Calculated properties

PET-OMat-S (machine-learned potential) gives AlB (space group R3m) a cell volume per atom of 11 Å^3/atom.
GGA-PBEsol gives Mg4ZnS2Se3 (space group Imm2) a cell volume per atom of 24 Å^3/atom.
LDA predicts that Re3Ti5 (space group P4/mmm) has a cell volume per atom of 15 Å^3/atom.
r²SCAN gives Sc2LiNaTe4 (space group I-4) a cell volume per atom of 36 Å^3/atom.
HISS gives NiCo2Si3P6 (space group C2) a cell volume per atom of 16 Å^3/atom.
GGA-PBEsol predicts that In (space group Pm-3n) has a cell volume per atom of 26 Å^3/atom. In the lab, In (I4/mmm) shows a volume of 26.14 Å³/atom (diffraction).
HSE06 gives TiLaAgO4 (space group P4/nmm) a cell volume per atom of 14 Å^3/atom. Experiment gives TiLaAgO4 (P4/nmm) a volume of 13.31 Å³/atom (diffraction).
LDA predicts that Si2GeC (space group C2/m) has a cell volume per atom of 15 Å^3/atom.
SevenNet-0 (machine-learned potential) gives Co2WTi3 (space group P4/mmm) a cell volume per atom of 14 Å^3/atom.
SevenNet-0 (machine-learned potential) predicts that BiYGd (space group I4/mmm) has a cell volume per atom of 30 Å^3/atom.
MACE-MPA-0 (machine-learned potential) gives D022 Al3Ti a cell volume per atom of 16 Å^3/atom.
HSE06 predicts that Zr2P2O (space group C2/m) (-1% biaxial strain in the (100) plane) has a cell volume per atom of 18 Å^3/atom.